First-principles data

According to LDA, Ta2SiC (P6_3/mmc, No. 194) has an atomic volume of 13 Å³ per atom.
At the HSE06 level, La3Ni2S6 (I4/mmm, No. 139) shows an atomic volume of 22 Å³ per atom.
At the MACE-MPA-0 (machine-learned potential) level, CsRbNiC2 (P-6m2, No. 187) shows an atomic volume of 26 Å³ per atom.
At the r2SCAN level, BeCaO2 (I-42d, No. 122) (under biaxial strain of +0.5% in the (001) plane) shows an atomic volume of 10 Å³ per atom.
At the HISS level, Zr6CrSb2 (P-62m, No. 189) (under uniaxial strain of -1% in the [1-100] direction) shows an atomic volume of 21 Å³ per atom.
At the r2SCAN+D3(BJ) level, selenium(VI) oxide (SeO3) (P-42_1c, No. 114) (at a pressure of 2 GPa) shows an atomic volume of 13 Å³ per atom. When SeO3 (P-421c) at ambient pressure is measured, the volume is 15.32 Å³/atom (diffraction).
At the MACE-MPA-0 (machine-learned potential) level, Mo3Co3Ru (R3m, No. 160) (at a pressure of 8 GPa) shows an atomic volume of 13 Å³ per atom.
According to vdW-DF2, Y3NiZn2Al3 (P-62m) has an atomic volume of 21 Å³ per atom.
According to HSE06, Cs3SO4H (P-43m, No. 215) has an atomic volume of 24 Å³ per atom.
According to TM, BaNbB4 (P6/mmm, No. 191) has an atomic volume of 12 Å³ per atom.
At the HSE06 level, MAX-phase Zr2InN shows an atomic volume of 17 Å³ per atom.
According to PET-OMAD-S (machine-learned potential), KTlCa2Br6 (R3, No. 146) has an atomic volume of 34 Å³ per atom.